Computed values

compound	space group	system	theory	remark	result	measured
Cu3NbSe2S2	Cmm2	-0.5% biaxial strain in the (001) plane	DFT-PBE	-	hole mass (harmonic mean over directions) 0.679 m_e; energy relative to the unstrained cell 0.410 meV/atom; mean in-plane stress, positive in tension -0.464 GPa	-
Sb2SSeTe	-	sheet	HSE06@PBE	doubtful: the step to a band edge, which was taken from another method's bands, may not hold here	ionization potential 5.21 eV	-
SrCaF4	P4/nmm	-	DFT-PBEsol	without LO-TO splitting	top optical phonon 406 cm⁻¹	-
rock-salt calcium monosulfide	Fm-3m	shear strain of +2.25% between the [110] and [001] directions	DFT-PBE	-	energy relative to the unstrained cell 1.234 meV/atom; shear stress 0.751 GPa	-
Ca2WTeO8	I-4	-1% biaxial strain in the (100) plane	DFT-PBEsol	-	volume 12.8 Å³ per atom	-
rutile tungsten(IV) oxide	P42/mnm	biaxial ε_∥ = -2.4%, (001) plane	DFT-PBEsol	doubtful	density of states within about 0.2 eV of the Fermi level 0.289 states/eV per atom	-
Mo	Im-3m	-	DFT-PBE	-	density of states within about 0.2 eV of the Fermi level 0.632 states/eV per atom; mean Fermi velocity 7.822 10⁵ m/s	-
wurtzite SiGe	P63mc	+1% biaxial strain in the (0001) plane	PET-OMat-S (machine-learned potential)	-	lowest optical phonon at the zone centre (negative if imaginary) 72.07 cm⁻¹	-
monoclinic hafnium dioxide	-	-	PBE0@PBE	-	computed smallest direct gap 6.672 eV	smallest direct gap = 5.61 eV (monoclinic, powder, 300 K, diffuse reflectance)
lithium iron(III) diphosphate	P21	-3% strain along the [001] axis, no transverse cell relaxation	DFT-PBE	not the ground state	mean distance to the nearest neighbour 1.609 Å; shortest distance from P to its first shell of neighbours 1.517 Å; longest distance from P to its first shell of neighbours 1.619 Å	-
Th2Zn	I4/mcm	-	PET-OMat-S (machine-learned potential)	-	elastic constant C44 25.52 GPa; Poisson's ratio (Hill average) 0.332; longitudinal speed of sound in a polycrystal 3.059 km/s; transverse speed of sound in a polycrystal 1.533 km/s; elastic Debye temperature 170.3 K	-
TiMo2	P-3m1	-	DFT (r2SCAN)	doubtful	mean Fermi velocity 3.993 10⁵ m/s	-
SbGaN2	P3m1	-	DFT-PBE	-	computed band gap 0.21 eV	-
LiInPI	R3m	at 0.5 gigapascals	HSE06@PBE	-	computed band gap 1.21 eV	-
SnSi3Ge4	Cm	-	DFT (r2SCAN)	-	shortest distance from Ge to its first shell of neighbours 2.407 Å; longest distance from Ge to its first shell of neighbours 2.596 Å	-
AlBN2	R3m	at 5 gigapascals	DFT-PBEsol	-	static permittivity 9.7	-
InAlSb2	P-4m2	at 2 GPa	HSE06@PBE	-	computed smallest direct gap 1.346 eV	-
Ti2PtPdSi2	Pmn21	biaxial ε_∥ = +2%, (100) plane	DFT (r2SCAN)	-	longest distance from Si to its first shell of neighbours 2.775 Å; strain normal to the (100) plane -1.921 %	-
lead zirconate titanate 50/50	R3m	-	WC	-	energy of formation -2.55 eV per atom	-
CdCr2P2O10	Fddd	-	DFT (r2SCAN)	-	net moment 0.27 μB per atom	-
Ti2Ni	I4/mcm	-	DFT (r2SCAN)	-	volume 14.7 Å³ per atom	Ti2Ni (Fd-3m): volume = 14.94 Å³/atom (diffraction)
Ge6Sn2Se7Te	Pm	-	DFT (LDA)	-	energy of formation -0.23 eV per atom	-
W2MoCrN4	P-3m1	-2% uniaxial strain along [0001]	SevenNet-0 (machine-learned potential)	-	volume 9.8 Å³ per atom	-
CrMoNi6	P-6m2	at 2.5 GPa	DFT-PBEsol	-	volume 11.0 Å³ per atom	-